With MS0, we obtain for cubic MnK2H6 (Fm-3m) an average electron effective mass of 2.52 m0.
With rev-vdW-DF2, we obtain for AlBiS2 (R-3m) an average DOS within approximately ±0.2 eV of the Fermi level of 0.114 states/eV per atom.
With DFT (PBEsol), we obtain for a (100) thin film of LaAg<sub>2</sub>Zn<sub>2</sub> (slab thickness of about 8 Å, indexed in the ordered cell, Ag atoms nearest the surface replaced with Hg) a mean NN distance of 2.660 Å, a vertical distance between the top and bottom atoms of 6.507 Å and a shortest interatomic distance between a substituted site and the remainder of the film of 2.668 Å.
Calculations on ordered Mg<sub>0.5</sub>Zn<sub>0.5</sub>S (P3m1) with DFT (r2SCAN) yield a computed VBM–CBM gap of 3.06 eV.
With rVV10, we obtain for a neutral hafnium vacancy defect in Sn<sub>2</sub>HfSiO<sub>6</sub> (R3) (40-atom supercell, elemental reference states) an energy of formation of 13.45 eV.
With hybrid DFT (HSE06), we obtain for SrCa<sub>3</sub>Ge<sub>2</sub>S<sub>8</sub> (C2) a computed VBM–CBM gap of 3.27 eV.
Calculations on a neutral P vacancy (site 1 of 4) in PbP2O6 (P21/c) (72-atom cell) with DD-r2SCANH yield a computed widest DOS gap near the Fermi level E<sub>F</sub> of 4.980 eV, a computed HOMO-LUMO gap of 4.980 eV, a net spin magnetic moment per cell of 1 μB and a largest local magnetic moment (spin contribution) of 0.440 μB.
With AM05+U, we obtain for Lu substituting for Sc in ScCu2O4 (C2/c) (1 in 4) (remark: doubtful: the cells may differ in a second way, such as a distortion that only some of them made, so their differences needn't come from the stated change) an average DOS within approximately ±0.4 eV of the Fermi level of 0.192 states/eV per atom, a spin polarisation of the electronic states near the Fermi level of 47.30 % and a largest local magnetic moment (spin contribution) of 0.548 μB.
Calculations on a neutral lanthanum-on-platinum antisite (site 2 of 5) in La<sub>2</sub>Pt<sub>8</sub>P (Cm) (33-atom supercell, elemental reference states) with DFT (PBEsol) yield an energy of formation of 2.33 eV.
Calculations on CaScPt<sub>2</sub>Al(100) surface (I-4m2) (thickness t = 10.4 Å) with PET-MAD-S 1.6 (machine-learned potential) yield an E<sub>surf</sub> of 1.25 J/m2.
With hybrid DFT (HSE06), we obtain for the (11-20) surface plane of lanthanum fluoride selenide (LaSeF) (P6<sub>3</sub>/mmc) (thickness t = 8.4 Å) a computed direct gap E<sub>g</sub>,dir of 3.007 eV. In experiments on bulk LaSeF (P63/mmc), the band gap is 2.81 eV (powder, diffuse reflectance).
With r2SCAN+rVV10, we obtain for substitutional rhenium on the tantalum site (site 2 of 2) in 6R-tantalum diselenide (substitution level 1/8) an a-axis lattice constant of 3.440 Å, a lattice constant c of 38.21 Å, an average nearest-neighbor distance at the 6-coordinate dopant site of 2.543 Å and a ΔV/V (per-atom volumes) of -1.132 %.
Calculations on Sn substituting for In in Ti2Ir2Co2ZnIn (P-4m2) (1 in 4) with DFT (LDA) yield an average DOS within approximately ±0.4 eV of the Fermi level of 0.604 states/eV per atom, a spin polarisation of the electronic states near the Fermi level of 20.51 %, a net spin magnetic moment per cell of 4.869 μB and a largest local magnetic moment (spin contribution) of 0.596 μB.
With DFT (r2SCAN), we obtain for NaCa<sub>3</sub>Bi<sub>2</sub>H(100) surface (Immm) (thickness t = 9.2 Å) an EA of 2.49 eV.
With DFT (r2SCAN), we obtain for Y<sub>2</sub>NO (R-3m) an average DOS within approximately ±0.2 eV of the Fermi level of 0.243 states/eV per atom and an average Fermi velocity of 7.928 10⁵ m/s.
Calculations on PrMnGe (P4/nmm) with TM yield an average DOS within approximately ±0.2 eV of the Fermi level of 1.334 states/eV per atom, a spin polarisation of the electronic states near the Fermi level of 47.45 % and a largest local magnetic moment (spin contribution) of 2.070 μB.
With MACE-MPA-0 (machine-learned potential), we obtain for CaAu<sub>2</sub>GaAl(100) surface (P4/nmm) (thickness t = 4.3 Å) an E<sub>surf</sub> of 0.74 J/m2.
With r2SCAN+D3(BJ), we obtain for calcium nitride chloride (Ca<sub>2</sub>NCl) (P6<sub>3</sub>/mmc) (remark: doubtful: it includes the strain energy of another functional's geometry) a ΔH<sub>f</sub> of -1.90 eV per atom.
Calculations on RuNi<sub>5</sub>(010) surface (Pmmn) (thickness t = 15.0 Å) with hybrid DFT (HSE06) yield a workfunction of 4.43 eV.
Calculations on substitutional titanium on the indium site in tetragonal silver indium selenide (substitution level 1/8) with DFT (r2SCAN) yield an energy of substitution of -0.81 eV.
Calculations on Co3AuSb12 (R-3) with r2SCAN+rVV10 yield an average DOS within approximately ±0.4 eV of the Fermi level of 0.422 states/eV per atom.
With DFT (LDA), we obtain for CdSb<sub>2</sub>(0001) surface (P-3m1) (thickness t = 16.4 Å) (remark: doubtful: it includes the strain energy of another functional's geometry) an E<sub>surf</sub> of 0.96 J/m2.
With r2SCAN+SOC, we obtain for SrPdAuSn<sub>2</sub>(100) surface (P4/nmm) (thickness t = 4.7 Å) a workfunction of 3.62 eV.
Calculations on CaY<sub>2</sub>Au<sub>2</sub>ZnIn<sub>3</sub> (Imm2) with DFT (r2SCAN) yield an average DOS within approximately ±0.4 eV of the Fermi level of 0.392 states/eV per atom.